Calculated properties

- CdTl2C6Se2 (P63mc): r²SCAN+rVV10 density 5.93 g/cm³, cohesive energy 5.45 eV/atom, states at Fermi level 0.019 per eV per atom
- NiPuO2(OH)4·2H2O (I4): r²SCAN+rVV10 magnetic moment 0.22 μB per atom
- VOI2 (Imm2): r²SCAN+U+rVV10 volume 25.5 Å³ per atom
- MnSb (P63/mmc): the learned potential PET-OMATPES, at its own relaxed structure and not DFT's volume, as a learned potential alone relaxes it 23.85 Å³ per atom, formation energy, as a learned potential alone relaxes it -0.079 eV per atom, energy above rivals, as a learned potential alone relaxes it 246 meV per atom
- Sr2Sn (P-62m): PBE calculated band gap 0.00 eV
- YFe3Pt2 (P6/mmm): PBE formation energy -0.42 eV per atom
- CsSnI3 (C2/m): r²SCAN+rVV10 volume 46.6 Å³ per atom; vs expt.: CsSnI3 (Pnma): volume 43.59 Å³/atom (300 K, diffraction)
- Ca2Ni4SiP3 (P4mm): r2SCAN density 5.06 g/cm³, energy above competing phases 12 meV/atom, cohesive energy 4.63 eV/atom, states at Fermi level 0.51 per eV per atom